Calculated properties

| Compound | Symmetry | Case | Method | Remark | Result | expt. |
|---|---|---|---|---|---|---|
| Pb$_4$C$_3$Ge | #115 | - | DFT-r2SCAN | without LO-TO splitting | maximum zone-center phonon frequency (no LO-TO splitting) 493 cm⁻¹ | - |
| LiHF2 | P4/mmm | - | DFT-PBEsol | - | DOS near E$_F$ (about ±0.2 eV) 0.633 states/eV per atom; mean Fermi velocity ⟨v$_F$⟩ 1.782 10⁵ m/s | - |
| tungsten trisulfide (WS$_3$) | #191 | - | DFT-PBE | - | bulk modulus B 75 GPa | - |
| Ca$_2$ZrHfO$_6$ | #225 | - | DFT-PBEsol | - | E$_f$ -3.3 eV atom⁻¹ | - |
| HfVSSe3 | P3m1 | -0.5% uniaxial strain along [1-100] | PBE+D3(BJ) | - | a-axis lattice constant 3.516 Å; c-axis length 23.37 Å; density ρ 6.599 g/cm^3; average nearest-neighbor distance 2.546 Å; minimum first-shell coordination distance d$_{min}$ of Se 2.513 Å; d$_{max}$ from Se to its first coordination shell 2.637 Å | - |
| TaMo$_3$S$_8$ | #44 | -2.25% (010) biaxial strain | GFN1-xTB (tight binding) | doubtful: it relaxed to a cell whose proportions differ from the given one's by over 8% | volume per atom 17 A^3/atom | - |
| cubic BaF2 | Fm-3m | - | DFT-PBEsol | - | static dielectric constant 8 | static permittivity = 7.16 (fluorite, 200 K) |
| HfNbN2 | P-6m2 | - | DFT (LDA) | - | DOS near E$_F$ (about ±0.2 eV) 0.335 states/eV per atom; mean Fermi velocity ⟨v$_F$⟩ 4.724 10⁵ m/s | - |
| MgZnGeSb2 | P-6m2 | at 0.5 GPa | LAK | - | DOS near E$_F$ (about ±0.2 eV) 0.335 states/eV per atom | - |
| Mg$_4$ZrTiO$_8$ | #12 | - | DFT-PBEsol | - | E$_f$ -3.0 eV atom⁻¹ | - |
| iron (Fe) | #229 | starting from a body-centered cubic lattice | TPSS | - | net magnetization 2.2 Bohr magnetons per atom | saturation moment per atom = 2.22 μB (bulk) |
| MgZn$_4$O$_5$ | #8 | -1% (100) biaxial strain | rigid-ion Morse (force field) | - | ΔE vs. the undeformed cell 1.271 meV/atom; ⟨σ$_∥$⟩ (tension positive) -1.723 GPa | - |
| In$_4$P$_3$As | #25 | - | DFT (LDA) | - | E$_f$ -0.2 eV atom⁻¹ | - |
| Bi2MnFeO6 | R3 | +1.5% biaxial strain in the (0001) plane | DFT (LDA) | - | net magnetization 0.7 Bohr magnetons per atom | - |
| TaRuN$_2$ | #156 | constrained to the TaNbN$_2$ lattice | TPSS | - | calculated electronic band gap 0.0 eV | - |
| Ge$_2$Bi$_3$SbTe$_8$ | - | nanosheet, biaxially strained in plane by +3% | DFT-r2SCAN | doubtful | EA 4.5 eV | - |
| ZnSiO3 | R32 | - | DFT-PBEsol | - | calculated smallest valence-to-conduction band gap at the same k-point 3.575 eV | - |
| PtCu$_2$Al$_3$ | #42 | pressure: 3 GPa | DFT-PBEsol | - | DOS near E$_F$ (about ±0.2 eV) 0.350 states/eV per atom | - |
| AuPO$_2$ | #166 | - | DFT-PBEsol | - | volume per atom 13 A^3/atom | - |
| Hf$_2$TiC$_2$N | #156 | - | PET-MAD-S 1.6 (machine-learned potential) | - | bulk modulus B 234 GPa | - |
| Ca$_2$PI | #166 | -1.2% [11$\bar{2}$0] uniaxial strain | DFT-PBE | - | avg. transverse strain ε$_T$ 0.288 % | - |
| InGaAlAs3 | P3m1 | - | B3LYP | - | calculated electronic band gap 0.9 eV | - |
| Ga$_2$NP | #160 | constrained to the Al$_2$NP lattice | DFT-PBEsol | - | DOS near E$_F$ (about ±0.2 eV) 0.081 states/eV per atom | - |
| TaNbW$_2$ | #216 | pressure: 12 GPa | DFT-PBEsol | - | wavenumber of the lowest-lying optical phonon at the Brillouin zone centre (negative if imaginary) 177.4 cm⁻¹ | - |
| BiSbSe$_2$Te | - | nanosheet, biaxially strained in plane by +2% | HSE06@PBE | - | E$_{vac}$ − E$_{VBM}$ 6.1 eV | - |
| K2NiF4-type calcium orthogermanate | - | pressure: 5 GPa | rigid-ion Morse (force field) | - | volume per atom 11 A^3/atom | Ca2GeO4 (Pnma) at ambient pressure: volume = 14.46 Å³/atom (295 K, diffraction) |
| SnGeSeTe | Amm2 | - | DFT-PBE | - | calculated electronic band gap 0.2 eV | - |
| AuCu3-type ScGa$_3$ | - | - | DFT-PBE | - | bulk modulus B 74 GPa | - |
| LuRhCo | #74 | +1.5% (001) biaxial strain | DFT-PBEsol | - | DOS near E$_F$ (about ±0.2 eV) 1.162 states/eV per atom; spin polarization ratio near the Fermi energy -23.51 %; largest atomic spin magnetic moment 0.828 μ_B; ΔE vs. the undeformed cell 4.935 meV/atom; ⟨σ$_∥$⟩ (tension positive) 2.974 GPa | - |
| LiInPCl | #160 | pressure: 2 GPa | PBE+D3(BJ) | without LO-TO splitting | maximum zone-center phonon frequency (no LO-TO splitting) 316 cm⁻¹ | - |
| AuSn8Sb | C222 | +4.5% biaxial strain in the (100) plane | r2SCAN+rVV10 | - | calculated electronic band gap 0.0 eV | - |
| InGa2AlAs4 | R3m | -3% uniaxial strain along [0001], other dimensions held | DFT-PBE | - | average nearest-neighbor distance 2.468 Å; minimum first-shell coordination distance d$_{min}$ of Al 2.426 Å; d$_{max}$ from Al to its first coordination shell 2.496 Å | - |